DFT results

Mg3Co2Ru (Fd-3m) was studied in r2SCAN, where its density equals 5.06 g/cm³, its energy above competing phases equals 82 meV/atom, its cohesive energy equals 3.46 eV/atom and its states at Fermi level equals 0.53 per eV per atom.
Experiment gives CuSe (P63/mmc) a volume of 19.31 Å³/atom (diffraction). Within r2SCAN+rVV10, copper(II) selenide (CuSe) (P-3m1) is found to have a volume of 20 Å³/atom.
Within r2SCAN, niobium dioxyfluoride (NbO2F) (P4mm) is found to have a volume of 18 Å³/atom.
Within r2SCAN, a (10-12) slab of BaGeIrO6 (P-31c) is found to have a surface energy of 0.7 J/m2.
Bi2GeS5 (R-3m) was studied in r2SCAN+rVV10, where its volume equals 24 Å³/atom.
Within PBEsol, iron digermanide (FeGe2) (I4/mcm) is found to have a bulk modulus of 149 GPa.
Within r2SCAN, MgBeSiO4 (Pc) is found to have a volume of 10 Å³/atom.
NaSr6Ni3O12 (C2) was studied in r2SCAN+U, where its energy of formation equals -2.2 eV/atom.
Within r2SCAN, LaRuH6 (P2/c) is found to have a net moment of 0.0 μB/atom.
Within r2SCAN, YW4B (I-4m2) is found to have a density of 14.14 g/cm³, an energy above competing phases of 105 meV/atom, a cohesive energy of 7.09 eV/atom and a states at Fermi level of 0.52 per eV per atom.
Within r2SCAN, Zn3CoTaN4 (Pnma) is found to have a net moment of 0.0 μB/atom.
MgMn2Te3 (I4/mmm) was studied in r2SCAN+rVV10, where its volume equals 28 Å³/atom.
Within a learned potential, on a structure that the potential relaxed and DFT didn't, InSbS3 (Pnma) is found to have a volume by a learned potential, on a structure that it relaxed and DFT didn't of 23.23 Å³ per atom, a formation energy by a learned potential, on a structure that it relaxed and DFT didn't of -0.542 eV per atom and an energy above rivals by a learned potential, on a structure that it relaxed and DFT didn't of -10 meV per atom.
Measurements on Cr2O3 (R-3c) find a Curie-Weiss temperature of -485 K (Al2O3 type). Within HSE06 fit to orders, α-chromia (transition: Néel) is found to have a mean-field Néel temperature by the fit to orders in HSE06 of 297 K, a Curie-Weiss temperature by the fit to orders in HSE06 of -204 K, a magnon bandwidth by the fit to orders in HSE06 of 57 meV and a magnon speed by the fit to orders in HSE06 of 12.3 km/s.
BaLa5Ga3 (Amm2) was studied in r2SCAN, where its volume equals 32 Å³/atom.
Within r2SCAN, Zr2Ir6B (Fm-3m) is found to have an energy of formation of -0.9 eV/atom.
As measured, Sc3In (P63/mmc) has a net moment of 0.0338 μB/atom (extrapolated to 0 K, by magnetisation measurements). Within r2SCAN, hexagonal Sc3In (P63/mmc) is found to have a net moment of 0.5 μB/atom.
Within r2SCAN, ErZrSbO5 (P2/c) (remark: 4f moments left out) is found to have a net moment of 0.0 μB/atom.
Mg5Fe3H20 (I-4) was studied in r2SCAN, where its volume equals 7 Å³/atom.
Cu2Be2GeO5 (Ibam) was studied in PET-MAD, harmonic, on a structure that the potential relaxed and DFT didn't, where its lowest optical phonon at Γ (negative if imaginary) by a learned potential equals 51 cm⁻¹, its highest phonon at Γ without the LO shift by a learned potential equals 888 cm⁻¹, its lowest phonon among the waves that double the cell (negative if imaginary) by a learned potential equals 19 cm⁻¹, its most imaginary phonon (negative, or 0 if there is none) by a learned potential equals 0 cm⁻¹, its top of the phonon spectrum by a learned potential equals 896 cm⁻¹ and its mean phonon frequency by a learned potential equals 454 cm⁻¹.
Within r2SCAN, ScHfSi (P4/nbm) (remark: the magnetic order is undecided) is found to have a largest atomic moment of 0.46 μB, a magnetisation of 0.16 T, a size of the spin polarisation at Fermi level of 2 % and a lead of parallel spins over the best other order of 0.0 meV per magnetic atom.
Be4P2Te (P42/nmc) was studied in r2SCAN+rVV10, where its density equals 3.43 g/cm³, its energy above competing phases equals 46 meV/atom and its cohesive energy equals 3.91 eV/atom.
Experimentally, Mg3Sb2 (P-3m1) has a volume of 26.18 Å³/atom (diffraction). magnesium antimonide (Mg3Sb2) (P42/nmc) was studied in r2SCANh, where its volume equals 29 Å³/atom.
Within the learned potential PET-MAD, at its own relaxed structure and not DFT's, AgLaSb2O5 (P21/c) is found to have a volume in a learned potential, at its own relaxed structure of 15.68 Å³ per atom, a formation energy in a learned potential, at its own relaxed structures of -1.913 eV per atom and an energy above rivals in a learned potential, at its own relaxed structures of 75 meV per atom.